Ni2Pd4Ti2B (space group I4/mmm) by DFT (LDA) => theoretical energy gap 0.00 eV
Tl4WO5 (space group I4) by SevenNet-l3i5 (machine-learned potential) (remark: doubtful) => softest optical mode frequency at q = 0 (negative if unstable) 35.27 cm-1
Mn3O (space group P6322) by PBEsol+DMFT (remark: not the ground state) => long-time d-shell moment in the paramagnet (maximum over sites) 2.214 μB, maximum short-time (τ = 0) d-shell moment 2.865 μB
FeLaCN (space group P4/nmm), at 20 GPa by PBEsol+DMFT => long-time d-shell moment in the paramagnet (maximum over sites) 0.203 μB, maximum short-time (τ = 0) d-shell moment 1.712 μB, quasi-particle mass in units of the bare band mass 1.355
Fe2Si (diiron silicide) (space group P-62m) by DFT-r2SCAN => total magnetic moment per atom 1.43 μB per atom
C28H22O2S4 (space group P21/c), at 1.5 GPa by rVV10 => theoretical lowest direct bandgap 1.218 eV
Fe2NbV3 (space group P4/mmm) by DFT-r2SCAN (remark: doubtful) => compression modulus 126 GPa
ScIr2Al (space group Fm-3m) by DFT (LDA) => compression modulus 226 GPa
AgYSSe (space group P21), at 6 GPa by mTASK => reciprocal of the direction-averaged inverse hole effective mass 0.516 m_0
KHCl2 (space group R-3m) by HISS => theoretical lowest direct bandgap 7.176 eV, polycrystalline shear modulus in the Voigt-Reuss-Hill approximation 2.37 GPa, E_Hill 6.66 GPa, c11 14.17 GPa, c12 8.63 GPa, c13 10.30 GPa
Cr5V3 (space group P4/mmm), -1% biaxial strain in the (110) plane by DFT-r2SCAN (remark: doubtful) => ΔE vs. the undeformed cell 2.961 meV atom⁻¹
SnNiAu (space group P-62m), +1.6% biaxial strain in the (11-20) plane, other dimensions held by DFT-r2SCAN => electronic density of states near the Fermi level (within about 0.2 eV) 0.584 states/eV per atom, ΔE vs. the undeformed cell 6.082 meV atom⁻¹, mean in-plane stress (negative in compression) 3.411 GPa
Mo4Cr2Ta3 (space group P-3m1) by DFT-HSE06 => volume per atom 15.3 Å³ per atom
ScAl2B6 (space group P6/mmm) by DFT (LDA) => theoretical energy gap 0.00 eV
Ti4Ge3O (space group Cmmm) by HSE12s => electronic density of states near the Fermi level (within about 0.2 eV) 0.479 states/eV per atom
ordered Sn3Te0.5Se0.5 (space group Pmm2), +1.6% biaxial strain in the (010) plane by DFT (LDA) (remark: doubtful) => electronic density of states near the Fermi level (within about 0.4 eV) 0.412 states/eV per atom, ΔE vs. the undeformed cell 6.012 meV atom⁻¹
Co3ZrTi2 (space group P4/mmm) by DFT-r2SCAN => compression modulus 180 GPa
SnS2 (space group Fd-3m) by PBEsol+D3(BJ) => reciprocal of the direction-averaged inverse hole effective mass 0.710 m_0
NbW2Te6 (space group Cm) by DFT-r2SCAN (remark: doubtful: it includes the strain energy of another functional's geometry) => E_form -0.22 eV/atom
CuTa (space group Pm-3m) by DFT-PBEsol => electronic density of states near the Fermi level (within about 0.2 eV) 0.470 states/eV per atom, average band velocity magnitude at EF 3.724 10⁵ m/s
Cr6ZrGe6 (space group P6/mmm) by SOGGA => volume per atom 13.5 Å³ per atom
RhCs3O4 (space group I4/mmm) by optB88-vdW => total magnetic moment per atom 0.25 μB per atom
AlW6Ti (space group R-3m) by DFT (LDA) => volume per atom 15.2 Å³ per atom
hcp cadmium, at 1.5 GPa by rSCAN => electronic density of states near the Fermi level (within about 0.2 eV) 0.260 states/eV per atom
Ti5In2Sn (space group I4/mmm) by DFT-r2SCAN => E_form -0.30 eV/atom
C14H4S12 (space group P-1) by r2SCAN+D3(BJ)-ATM => average electron effective mass 2.60 m_0
Li3N (lithium nitride) (space group P6/mmm), -2.4% biaxial strain in the (0001) plane by DFT-PBEsol => volume per atom 10.4 Å³ per atom; vs experiment: unstrained Li3N (P6/mmm): volume = 11.36 Å³/atom (diffraction)
GaInSc3N5 (space group Imm2) by rMS-RPBEl => theoretical lowest direct bandgap 1.389 eV
ZrHfSi2C4 (space group P3m1), +3% biaxial strain in the (0001) plane by DFT-HSE06 => onset of the high-absorption region (α ≥ 10/μm) 1.790 eV, reflectance (589 nm) 36.87 %, real refractive index (589 nm) 3.494, optical constant k at λ = 589 nm 1.394, real refractive index (193 nm) 2.719, optical constant k at λ = 193 nm 2.309
RuScCs2O6 (space group Fm-3m) by DFT (LDA) => Poisson's ratio νH in the Hill approximation 0.282, longitudinal sound velocity vl (polycrystalline) 6.317 km s⁻¹, transverse acoustic velocity vT in polycrystalline form 3.479 km s⁻¹, elastic Debye temperature θD 488.1 K
TlCs2Br3 (space group Immm) by DFT-r2SCAN => E_form -1.75 eV/atom
Ag2P2Se7 (space group C2/m) by DFT-r2SCAN => electronic density of states near the Fermi level (within about 0.4 eV) 0.724 states/eV per atom